Calculated properties

Within PBE, delafossite AlCuO2 (space group No. 166) is found to have a volume of 10.3 A^3/atom. In the lab, AlCuO2 (R-3m) shows a volume of 10.04 Å³/atom (diffraction). V3MoO8 (space group No. 8) (under 6 GPa) was studied in PBE, where its volume equals 11.4 A^3/atom. Ru7B3 (space group No. 186) (+1% isotropic strain within the (10-10) plane) was studied in r2SCAN, where its volume equals 11.5 A^3/atom. Experiment gives unstrained Ru7B3 (P63mc) a volume of 11.37 Å³/atom (diffraction). RbGdCdSe3 (space group Cmcm) was studied in PBE+U, where its volume equals 31.9 A^3/atom. InAu2Yb (space group No. 225) was studied in PBEsol (remark: doubtful), where its volume equals 19.9 A^3/atom. When InAu2Yb (Fm-3m) is measured, the volume is 20.18 Å³/atom (diffraction). Within PBE+U, Ga12Gd4Mg (space group No. 229) is found to have a volume of 20.2 A^3/atom. Mn2FeCo3Ni6 (space group Pmm2) (+1.6% biaxial strain in the (001) plane) was studied in MEAM (force field), where its volume equals 11.4 A^3/atom. ZrGeN2 (space group R-3m) was studied in PBEsol, where its volume equals 12.7 A^3/atom. Al12NbTaTi2 (space group No. 47) (ε_[100] = +1%, uniaxial) was studied in SevenNet-l3i5 (machine-learned potential), where its volume equals 16.0 A^3/atom. Within PBE+U, Mg7FeGe4O16 (space group P-1) is found to have a volume of 11.3 A^3/atom. Within PBEsol, YScO3 (space group P3m1) is found to have a volume of 12.1 A^3/atom. Within PBE, NiPtSi2 (space group No. 26) (ε_[010] = +1%, uniaxial) is found to have a volume of 13.8 A^3/atom. Within PBE, GaIn4N3As2 (space group No. 160) is found to have a volume of 19.9 A^3/atom. Within PBE, GaAlNAs (space group P3m1) is found to have a volume of 17.2 A^3/atom. ordered GaTe0.5Se0.5 (space group No. 160) was studied in PBE+D3(BJ), where its volume equals 27.1 A^3/atom. Within r2SCAN, InC (space group P63/mmc) is found to have a volume of 16.3 A^3/atom. Within PBE, NiFe5Te6 (space group No. 164) is found to have a volume of 18.6 A^3/atom. ordered Ge0.75Si0.25O2 (space group No. 3) (-0.75% isotropic strain within the (100) plane) was studied in PBEsol, where its volume equals 8.8 A^3/atom. Within EAM (force field), CoAg2Cu (space group Pmm2) is found to have a volume of 14.6 A^3/atom. Within PBE, InKSe2 (space group No. 122) is found to have a volume of 34.5 A^3/atom. Experiment gives InKSe2 (C2/c) a volume of 31.17 Å³/atom (diffraction). Within r2SCAN, Pb3S2Se (space group I4/mmm) (+0.5% uniaxial strain along [001]) is found to have a volume of 27.7 A^3/atom. Co2PdFe (space group No. 139) was studied in PBEsol, where its volume equals 11.8 A^3/atom. Within LDA, SnMgSe2 (space group No. 99) is found to have a volume of 25.3 A^3/atom. Within PET-OMat-S (machine-learned potential), TaTiCN (space group No. 160) is found to have a volume of 10.5 A^3/atom.